Simulation summary

the La₂Pd₂Au₃(001) surface (C2/m) (13.4 Å film) was studied in r2SCAN, where its work function equals 4.40 eV.
Within r2SCAN, the Ti₂MoPd(110) surface (Fm3̄m) (11.0 Å film) is found to have a work function of 4.44 eV.
the Y₂CuAs₂(112̄0) surface (P6₃/mmc) (4.1 Å film) was studied in SOGGA, where its work function equals 3.65 eV.
Within SG4, the CaMgIn(101̄0) surface (P6̄2m) (6.9 Å film) is found to have a work function of 2.90 eV.
Within r2SCAN, the Nb₂WMo₃(010) surface (Cmmm) (20.2 Å film) is found to have a work function of 4.55 eV.
the IrCo₂Al₄(0001) surface (R3̄m) (12.9 Å film) was studied in HSE12s, where its work function equals 4.49 eV.
the PdZn₈(110) surface (I4/mmm) (11.5 Å film) was studied in LDA, where its work function equals 4.03 eV.
Within AM05, the PdAu₄Ag₄(110) surface (I4/mmm) (12.2 Å film) is found to have a work function of 4.43 eV.
the Ta₄Ga₂N(100) surface (Pbam) (7.2 Å film) was studied in PBEsol, where its work function equals 4.48 eV.
The (11-20) surface of CoAgCu2 (R3m) (3.9 Å film) was studied in r2SCAN, where its work function equals 4.35 eV.
the LaPtAs(112̄0) surface (P6̄m2) (8.7 Å film) was studied in r2SCAN, where its work function equals 3.61 eV.
Within HSE06, the TaRhP(001) surface (Pnma) (14.3 Å film) is found to have a work function of 4.41 eV.
Within PBEsol, a slab cut parallel to the (112̄0) plane of La₂Al₂Se (about 9 Å thick (on the ordered crystal's own axes)) is found to have a work function of 3.50 eV.
the LiCe₂O₃H(100) surface (Immm) (5.2 Å film) was studied in BEEF-vdW, where its work function equals 2.71 eV.
Within SOGGA, the orthorhombic iridium monosilicide(110) surface (7.0 Å film) is found to have a work function of 4.88 eV. Experiment gives IrSi (Pnma) a work function of 5.08 eV (photoemission in UHV).
Within PBEsol, the Ta₅Mn₄Fe(101) surface (P4/mmm) (8.9 Å film) (remark: doubtful) is found to have a work function of 4.23 eV.
the BaYBi(100) surface (I4/mmm) (9.8 Å film) was studied in GAM, where its work function equals 2.89 eV.
Within r2SCAN, the WCoNi₂(100) surface (I4/mmm) (3.5 Å film) (remark: doubtful: the cells may be in different spin or electronic states, so their differences needn't come from the stated change) is found to have a work function of 4.84 eV.
A (010) film of GdSi (about 8 Å thick, with Ti for the outermost Gd) was studied in HISS (remark: doubtful), where its work function equals 4.69 eV.
The (11-20) surface of VW3CN3 (P3m1) (5.7 Å film) was studied in HSE06, where its work function equals 4.87 eV.
Within PBEsol, the MnFe₂F₈(101) surface (I4̄2m) (13.0 Å film) (remark: not the ground state) is found to have a work function of 6.93 eV.
A slab cut parallel to the (110) plane of Y₂CuGa (about 7 Å thick) was studied in r2SCAN, where its work function equals 3.70 eV.
A (010) film of IrTe5 (about 8 Å thick, with Se for the outermost Te) was studied in v2-sregTM, where its work function equals 5.12 eV.
Within HSE06, the HfZrAg(110) surface (I4mm) (11.3 Å film) is found to have a work function of 3.70 eV.
Within PBEsol, the Mg₂ScZn(110) surface (P4mm) (17.8 Å film) is found to have a work function of 3.60 eV.
the Ni₅As₂(010) surface (Ibam) (11.2 Å film) was studied in BEEF-vdW, where its work function equals 4.85 eV.
The (110) surface of TaNbWMo (P4mm) (11.3 Å film) was studied in PBEsol, where its work function equals 4.65 eV.
Within r2SCAN, the La₂PdCu(010) surface (Amm2) (7.9 Å film) is found to have a work function of 2.93 eV.
Within HSE06, the (100) surface of ScPd5Ag2 (I4/mmm) (6.0 Å film) is found to have a work function of 4.36 eV.
An atomically thin sheet of NbSnSe₄ (C2/m) (2 layers) was studied in rev-vdW-DF2 (remark: doubtful), where its work function equals 5.63 eV.
the Y₂Rh₂Au(100) surface (P4/mbm) (10.7 Å film) was studied in TM, where its work function equals 3.26 eV.
Within HISS, the Pd₂Ni(010) surface (Immm) (9.2 Å film) is found to have a work function of 4.66 eV.